Calculated properties

DFT-PBEsol run on cobalt diarsenide (space group P21/c), +1% uniaxial strain along [010] finished: lowest zone-center optical phonon frequency (negative if imaginary) = 100.9 1/cm, direction-averaged lattice contribution to the thermal conductivity at room temperature = 25.28 W m⁻¹ K⁻¹, lattice thermal conductivity (κxx + κyy + κzz)/3 at room temperature with one isotope per element = 25.28 W m⁻¹ K⁻¹; vs experiment: unstrained CoAs2 (P21/c): thermal conductivity = 11.7 W/(m K) (polycrystal, 300 K, total thermal conductivity)
DFT-PBEsol run on intermetallic Ta4Pd (space group I4/mmm) finished: calculated band gap Eg = 0.00 eV
DFT-PBEsol run on yttrium titanium nitride YTi2N3 (space group I4/mmm), at 3 GPa finished: lowest zone-center optical phonon frequency (negative if imaginary) = 195.3 1/cm
DFT-PBEsol run on β-digallium triselenide, +1.6% biaxial strain in the (001) plane, other dimensions held (remark: doubtful) finished: static relative permittivity = 12.1
DFT-HSE06 run on chalcopyrite AGSe, at 1.5 GPa finished: calculated band gap Eg = 1.46 eV; vs experiment: AgGaSe2 (I-42d) at ambient pressure: band gap = 1.7 eV (optical absorption edge)
rev-vdW-DF2 run on intermetallic MoRh2 (space group Immm) finished: electronic DOS in a window of about ±0.2 eV centered on the Fermi energy = 1.104 states/eV per atom, mean Fermi speed = 3.808 10⁵ m/s
PET-OMAD-S (machine-learned potential) run on CaGe2Si2 (space group P63/mmc) finished: lowest zone-center optical phonon frequency (negative if imaginary) = 68.28 1/cm
DFT-PBEsol run on silver gallium tin oxide AgGaSnO4 (space group I-4), on the lattice of AgScSnO4 (remark: doubtful) finished: ⟨ε∞⟩ = 4.594, long-wavelength index of refraction (isotropic average) = 2.143
DFT-r2SCAN run on MgGa2TeSe3 (space group P1) finished: formation energy per atom = -0.84 eV/atom
rVV10 run on NiAs-type TiSe (space group P63/mmc), +1% biaxial strain in the (11-20) plane finished: average volume per atom = 18.0 Å³ per atom; vs experiment: unstrained TiSe (P63/mmc): volume = 17.06 Å³/atom (diffraction)
DFT-PBEsol run on Zn2ScGa3O8 (space group R-3m) (remark: without LO-TO splitting) finished: highest phonon wavenumber at q = 0 (without LO–TO splitting) = 666 1/cm
DFT-PBEsol run on InSb-IV (space group Cmcm), +1.2% uniaxial strain along [100] finished: average volume per atom = 27.3 Å³ per atom; vs experiment: unstrained InSb (F-43m): volume = 34.12 Å³/atom (diffraction)
PET-OMAD-S (machine-learned potential) run on Sn3NO4F3 (space group R3) finished: average volume per atom = 17.1 Å³ per atom
DFT-HSE06 run on Ga4BAs5 (space group I-4m2), +1% uniaxial strain along [100] finished: lowest zone-center optical phonon frequency (negative if imaginary) = 65.38 1/cm
DFT-r2SCAN run on indium gallium aluminum phosphide In2GaAlP4 (space group I-4) finished: average volume per atom = 22.9 Å³ per atom
DFT-PBEsol run on cadmium zinc sulfide CdZn3S4 (space group P-4m2) finished: average volume per atom = 20.5 Å³ per atom